Calculated properties

crystal; symmetry; case; theory; remark; result; measured
MnAl2; Fddd; -; v2-sregTM; -; "density of states within about 0.4 eV of the Fermi energy 0.601 states/eV per atom; spin polarization near EF -59.14 %; maximum site-projected spin moment 1.287 μ_B"; -
ceria (cerium dioxide); Fm-3m; (311) slab, 9.8 Å film; mTASK; -; theoretical Eg^dir 2.467 eV; bulk CeO2 (fluorite, Fm-3m): smallest direct gap = 3.37 eV (powder, diffuse reflectance)
rhombohedral Ag2Cu3; R-3m; -; PET-OMat-S (machine-learned potential); without LO-TO splitting; highest-frequency Γ mode without LO–TO splitting 234 cm-1; -
monoclinic In3P2Sb; P21; -; GGA-PBEsol; -; "a 4.285 Å; b-axis length 7.057 Å; c lattice constant 11.40 Å"; -
LaYAu4; -; (101)-cut slab, about 10 Å thick, with Ag for the outermost Au; HSEsol+SOC; -; WF 4.00 eV; -
orthorhombic CaScNi2Al4; Amm2; -; GGA-PBEsol; -; "density of states within about 0.2 eV of the Fermi energy 0.522 states/eV per atom; Voigt–Reuss–Hill shear modulus 55.26 GPa; Hill Young's modulus EH 137.5 GPa; Poisson's ratio (Hill) 0.244; polycrystalline longitudinal sound velocity 6.492 km s⁻¹; transverse wave speed cT in a polycrystalline solid 3.775 km s⁻¹"; -
SnTaO3; C2; As substituting for O (site 3 of 3), 16.7% As; GGA-PBEsol; -; theoretical HOMO-LUMO gap 0.000 eV; -
tetragonal Ag6GeSO8; I41/amd; molybdenum on the silver site (MoAg) (5-fold site), 1 in 12; GGA-PBEsol; doubtful; substitutional energy 0.25 eV; -
tetragonal Ti2Mn2Rh2GaAl; P-4m2; neutral vacant titanium site (VTi) (site 1 of 2), 32-atom cell; r2SCAN meta-GGA; doubtful; "average nearest-neighbor outward relaxation at the defect site -0.239 Å; greatest distance moved by any host atom 0.457 Å"; -
orthorhombic ordered Sr0.5Ca2.5Sn5; Amm2; -; SevenNet-0 (machine-learned potential); -; volume per atom 29.2 Å^3/atom; -
Zr2AlSi2; -; (100)-cut slab, about 8 Å thick (on the ordered crystal's own axes), with In for the outermost Al; HSE06 hybrid DFT; -; WF 4.25 eV; -
rhombohedral RaSrBr4; R-3m; neutral vacant radium site (VRa), 24-atom cell, from the pure elements; GGA-PBEsol; doubtful; E_form 8.65 eV; -
rhombohedral TaCoNiSi3; R3m; (11-20) slab, 7.7 Å film; DFT-LDA; -; density of states within about 0.2 eV of the Fermi energy 0.408 states/eV per atom; -
SrPdGa2; R-3m; -; DFT-LDA; -; "density of states within about 0.2 eV of the Fermi energy 0.765 states/eV per atom; avg. Fermi velocity vF 4.779 10⁵ m/s"; -
tetragonal Cs2TaClBr5; I4mm; vanadium on the tantalum site, 1 in 4; r2SCAN meta-GGA; -; "a 7.709 Å; c lattice constant 10.68 Å; mean dopant–neighbour distance over the 6 closest atoms 2.578 Å; change in average atomic volume 1.071 %"; -
rhombohedral IrPd2Sn4; R-3m; (10-11) slab, 10.8 Å film; r2SCAN meta-GGA; -; "mean distance to the closest neighbouring atom 2.672 Å; extent of the slab's atomic coordinates along the surface normal 9.228 Å; minimum distance between any two atoms 2.606 Å"; -
rhombohedral BaRh2In; R-3m; -; PET-OMAD-S (machine-learned potential); -; formation energy per atom -0.27 eV per atom; -
Zr4Ti2Ni9; Cm; -; r2SCAN meta-GGA; -; Zr–neighbour distance averaged over the 12 closest atoms 2.764 Å; -
orthorhombic Cd5S3SeTe; Imm2; (010) slab, 4.3 Å film; PET-OMat-S+D3(BJ) (machine-learned potential); -; surface energy per unit area 0.41 J m⁻²; -
monoclinic Fe11Si; C2/m; -; r2SCAN meta-GGA; -; "a 4.029 Å; b-axis length 12.11 Å; c lattice constant 5.695 Å"; -
Mg2Pd4AuBi; R-3m; (11-20) surface, 6.8 Å film; PET-OMat-S (machine-learned potential); -; surface energy per unit area 0.82 J m⁻²; -
AgCu2; Cm; neutral Cu-on-Ag antisite (site 1 of 3), 36-atom cell, Cu-rich; SCAN+rVV10; doubtful: it includes the strain energy of another functional's geometry; E_form 0.43 eV; -
AgHS; C2/m; neutral O interstitial, 24-atom cell; HSE06 hybrid DFT; -; "theoretical largest spacing between adjacent energy levels near the Fermi level 1.817 eV; theoretical HOMO-LUMO gap 1.817 eV"; -
trigonal Ga3Al3N4P2; P3m1; neutral vacant nitrogen site (VN) (site 3 of 4), 36-atom cell, from the pure elements; SG4; doubtful: it includes the strain energy of another functional's geometry; E_form 3.56 eV; -
cubic titanium trialuminide; -; tantalum on the titanium site (TaTi), 1 in 8; HSE06 hybrid DFT; -; density of states within about 0.4 eV of the Fermi energy 0.449 states/eV per atom; -
monoclinic Pb6Se2SBr6; C2/m; -; HSE06 hybrid DFT; -; theoretical energy band gap 2.06 eV; -
Zn3NiO4; Cmmm; -; rigid-ion Morse (force field); not the ground state; "Voigt–Reuss–Hill shear modulus 114.5 GPa; Hill Young's modulus EH 286.4 GPa; highest Γ-point phonon frequency of the simulation cell 728.2 cm-1; Poisson's ratio (Hill) 0.251; polycrystalline longitudinal sound velocity 6.875 km s⁻¹; transverse wave speed cT in a polycrystalline solid 3.965 km s⁻¹"; -
Ta2NiAl3; R-3m; -; HSE06 hybrid DFT; -; density of states within about 0.4 eV of the Fermi energy 0.346 states/eV per atom; -
cubic Ni6Zn2C; Fm-3m; aluminum on the zinc site (AlZn), 1 in 8; OFR2; doubtful: it includes the strain energy of another functional's geometry; substitutional energy -0.97 eV; -
monoclinic MgGe2O5; C2/c; -; r2SCAN meta-GGA; -; volume per atom 11.2 Å^3/atom; -
monoclinic SrV3O8; C2/m; (110) slab, 14.0 Å film; GGA-PBEsol; -; WF 4.65 eV; -
Co3Cu; -; (11-20)-cut slab, about 7 Å thick ({110} on the underlying cubic axes); r2SCAN meta-GGA; -; net spin moment 1.38 μB/atom; -